Simulation summary

Crystal  Space group  System  Functional  Remark  Result  lab value
La3SbAs2  P4/nmm  -  r²SCAN+rVV10  -  volumetric mass density 6.10 g/cc; formation energy with respect to competing phases 27 meV per atom; atomisation energy per atom 5.30 eV/atom; DOS at the Fermi level 0.07 per eV per atom  -
CuAlTe2  I-42d  (110) surface  HSE06, with the vacuum from r²SCAN+rVV10  -  HSE06 depth of the valence band maximum below the vacuum level 5.42 eV; E_vac − EC (HSE06) 3.16 eV  -
TlS  Fm-3m  -  PBE  -  mean atomic volume 25 Å³ per atom  TlS (I4/mcm): volume = 25.76 Å³/atom (diffraction)
NbCu₂CsTe₄  Pma2  -  r²SCAN+rVV10  -  ΔHf -0.5 eV/atom  -
SnGaAgS₄  I-4  -  HSE06  -  theoretical Eg (direct) 2.51 eV  -
AgYTe₂  P3m1  H in an interstitial position  r²SCAN, against HSE06's band edges  -  position of the defect's donor level below E_CBM 1.12 eV; acceptor level of interstitial hydrogen above the valence-band maximum 0.66 eV; deepest defect energy level (above the VBM or below the CBM, whichever is closer) 0.66 eV  -
Lu₂NI₂F  P-4m2  -  HSE06  -  theoretical Eg (direct) 3.73 eV  -
slab of Si(111) (surface site fractions ⅔ H and ⅓ Cl, lattice strain +0.5%)  -  -  PBEsol  counted from the hydrogen-terminated face  surface stress change 0.0576 N/m  -
ZrSnO4  Cmmm  -  r2SCAN  -  hydrogenic acceptor binding energy 133.08 meV; hydrogenic donor binding energy 21.29 meV; donor Bohr radius 18.3 Å; static dielectric constant for point-charge screening 18.3  -
Ge, doped with 10^20.33 cm⁻³ Ga, grown at 900 °C  -  -  HSE (25% exact exchange in Si, 33% in Ge)  -  acceptor ionization energy 0.00983 eV  -
Ca₂PO₄I  Pbcm  gap: G0W0, wavelength: 589, thickness: 500  r²SCAN with independent particles and G0W0's gap, at 589 nm  -  index of refraction at λ = 589 nm (if hν is below the direct bandgap) 1.82; birefringence at 589 nm (if below the direct band gap) 0.035  -
BAs with Be impurities at 10^18.75 cm⁻³, grown at 900 °C under conditions corresponding to 1 on a scale from anion-poor (0) to anion-rich (1)  -  -  VASP (PBEsol with hybrid band edges)  in holes, at the solubility limit  log10 of the doping limit per cubic centimeter 19.22  -